DFT results

compound & space group & case & functional & remark & result & measured \\
\hline
In3Al & P-6m2 & - & SevenNet-l3i5 (machine-learned potential) & - & E$_f$ 0.10 eV per atom & - \\
CuAu-type In$_{0.5}$Ga$_{0.5}$As & - & - & PBE & doubtful & single-crystal elastic constant C13 39.54 GPa; single-crystal elastic constant C33 83.58 GPa; single-crystal elastic constant C44 39.22 GPa & - \\
BaSrFeBiO$_6$ & F$\bar{4}$3m & 6 GPa & SevenNet-0 (machine-learned potential) & not the ground state & cell volume per atom 13.7 A^3/atom & - \\
Pb2Zn2Se3Te & Pm & - & vdW-DF & - & cell volume per atom 32.2 A^3/atom & - \\
B$_4$N$_3$As & Pmm2 & - & GFN1-xTB (tight binding) & doubtful: it relaxed to a cell whose proportions differ from the given one's by over 8% & cell volume per atom 10.3 A^3/atom & - \\
ilmenite-type ZnSnO$_3$ & R$\bar{3}$ & - & PBEsol & - & cell volume per atom 11.5 A^3/atom & - \\
B4 MgO & - & - & HSE06@PBE & - & computed band gap 4.99 eV & MgO (magnesia, Fm-3m): band gap = 7.8 eV \\
BeZnSe$_2$ & P3m1 & [1$\bar{1}$00]–[0001] shear strain: +1.5% & HSE06@PBE & - & computed band gap 3.34 eV & - \\
WC-type NbN & P$\bar{6}$m2 & - & PBE & without LO-TO splitting & maximum zone-center phonon frequency (no LO-TO splitting) 521 cm-1 & - \\
ordered In$_{0.875}$Ga$_{0.125}$Te$_{0.125}$Se$_{0.875}$ & P3m1 & [11$\bar{2}$0]–[0001] shear strain: +3.6% & PBE+D3(BJ) & - & mean nearest-neighbour distance 2.661 angstrom; smallest first-neighbour distance of gallium 2.557 angstrom; first-shell Ga bond distance (max.) 2.629 angstrom & - \\
chalcopyrite CuInSe$_2$ & I$\bar{4}$2d & - & PBE0 & - & computed band gap 1.34 eV & band gap = 1.04 eV (chalcopyrite) \\
Al$_2$NP & P3m1 & (0001) in-plane biaxial strain of +2%, no out-of-plane cell relaxation & PBEsol & without LO-TO splitting & maximum zone-center phonon frequency (no LO-TO splitting) 626 cm-1 & - \\
ordered Hf$_{0.25}$Zr$_{0.75}$S$_2$ & Amm2 & - & SevenNet-l3i5 (machine-learned potential) & - & lowest q = 0 optical phonon frequency ν$_{opt}$ (minus sign if imaginary) 46.40 cm-1 & - \\
GeTaCSn & Pmm2 & - & PBEsol & - & E$_f$ 0.57 eV per atom & - \\
ordered W$_{0.75}$Mo$_{0.25}$O$_2$ & Imm2 & - & rev-vdW-DF2 & - & D$_{calc}$ 9.266 g/cm³; mean nearest-neighbour distance 2.043 angstrom; a-axis length 2.829 angstrom; lattice parameter b 20.05 angstrom; c 4.900 angstrom; mean bond length between the O site and its 3 nearest neighbours 2.048 angstrom & - \\
PtAg$_2$H$_2$ & Immm & uniaxial strain ∥ [010]: +0.75% & PBEsol & - & a-axis length 2.881 angstrom; lattice parameter b 3.833 angstrom; c 10.32 angstrom; D$_{calc}$ 12.03 g/cm³; mean nearest-neighbour distance 1.777 angstrom; smallest first-neighbour distance of platinum 1.680 angstrom & - \\
AgAl & Cmmm & at 10 GPa & r2SCAN & - & a-axis length 2.837 angstrom; lattice parameter b 4.847 angstrom; c 4.476 angstrom; D$_{calc}$ 7.277 g/cm³; mean nearest-neighbour distance 2.650 angstrom; smallest first-neighbour distance of silver 2.650 angstrom & - \\
ordered In$_{0.6}$Ga$_{0.4}$Sb & R3m & - & PBE & doubtful: it includes the strain energy of another functional's geometry & E$_f$ -0.11 eV per atom & - \\
Ga$_6$P$_2$As$_3$Sb & P3m1 & lattice parameters set to In$_6$P$_2$As$_3$Sb values & r2SCAN & - & mean nearest-neighbour distance 2.510 angstrom; first-shell ⟨d⟩ at the Ga site 2.901 angstrom & - \\
Ge$_2$PbC$_3$ & P3m1 & - & r2SCAN & - & cell volume per atom 14.4 A^3/atom & - \\
TaNb4P5 & P-6m2 & +2% biaxial strain in the (0001) plane, other dimensions held & PBE & - & E$_{strain}$ 13.33 meV per atom; average in-plane stress (tensile positive) 6.726 GPa & - \\
PdHgPb4 & I422 & -2% uniaxial strain along [001] & r2SCAN & - & cell volume per atom 26.3 A^3/atom & - \\
LaCuSTe & P2$_1$/c & (010) biaxial strain, ε = +1.5% & CHGNet 0.3.0 (machine-learned potential) & - & cell volume per atom 24.2 A^3/atom & unstrained LaCuSTe (P21/c): volume = 23.46 Å³/atom (153 K, diffraction) \\
ZrNiGe$_2$Si$_2$ & F222 & - & MACE-MPA-0 (machine-learned potential) & - & cell volume per atom 15.6 A^3/atom & - \\